Calculated properties

| Formula | Symmetry | System | Theory | Remark | V/N [Å³/atom] | experiment |
|---|---|---|---|---|---|---|
| Sr3Hf2ZrO9 | P4/mmm | (001) in-plane biaxial strain of -3% | r2SCAN meta-GGA | - | 13 | - |
| CoFe | Cmmm | - | SevenNet-l3i5 (machine-learned potential) | - | 11 | CoFe (Pm-3m): volume 11.66 Å³/atom (diffraction) |
| m-HfO2 | - | - | DFT (PBE) | - | 12 | volume 11.53 Å³/atom (diffraction) |
| ZrPtS4 | P2/m | -1.2% uniaxial strain along [010] | MACE-MPA-0+D3(BJ) (machine-learned potential) | - | 20 | - |
| InAu7O4 | C2/m | - | SevenNet-l3i5 (machine-learned potential) | doubtful: it relaxed to a cell whose proportions differ from the given one's by over 8% | 17 | - |
| KLaSi4 | Pmmm | (100) in-plane biaxial strain of +2% | DFT (PBE) | - | 24 | - |
| CdZn3Se4 | P3m1 | - | DFT (PBEsol) | - | 24 | - |
| TaNbSe8 | P422 | - | PET-OMAD-S (machine-learned potential) | - | 22 | - |
| PdSn4 | Ccce | -1.5% uniaxial strain along [001] | DFT (PBEsol) | - | 23 | unstrained PdSn4 (Ccce): volume 23.55 Å³/atom (diffraction) |
| VTaGe2 | Pmm2 | - | PW91 | - | 16 | - |
| HfSi3O8 | Pmm2 | - | DFT (PBE) | - | 9 | - |
| NaLaSn2O6 | I-42m | (110) in-plane biaxial strain of +2% | DFT (PBEsol) | - | 13 | - |
| B2NAs | P3m1 | - | DFT (PBEsol) | - | 10 | - |
| Na2TiMoO6 | R3 | - | DFT (PBE) | - | 12 | - |
| ScInN2 | C2/m | ε_[001] = +1.6%, uniaxial | DFT (PBE) | - | 12 | - |
| Fe2Co5 | I4/mmm | (001) in-plane biaxial strain of -1% | r2SCAN meta-GGA | doubtful | 11 | - |
| layered LiTiO2 | - | ε_[1-100] = -1.6%, uniaxial | DFT (PBEsol) | - | 9 | - |
| A15 Ta | - | - | PET-OMat-S (machine-learned potential) | - | 19 | Ta (P-421m): volume 18.41 Å³/atom (diffraction) |
| Sr2FeVO6 | P4/mmm | at 4 GPa | SevenNet-0 (machine-learned potential) | - | 12 | - |
| Li2Fe3TeO8 | P6_3mc | (0001) in-plane biaxial strain of +0.75% | MACE-MPA-0 (machine-learned potential) | - | 11 | - |
| Hg2STe | P3m1 | (0001) in-plane biaxial strain of +1% | r2SCAN meta-GGA | - | 31 | - |
| SrPbTi2O6 | Pmm2 | ε_[010] = +1.2%, uniaxial | DFT (PBE) | - | 14 | - |
| Na2ZnTaO4 | P-6m2 | - | SevenNet-l3i5 (machine-learned potential) | - | 14 | - |
| InP | - | (001) in-plane biaxial strain of -2% | GFN1-xTB (tight binding) | - | 26 | unstrained InP (F-43m): volume 25.27 Å³/atom (diffraction) |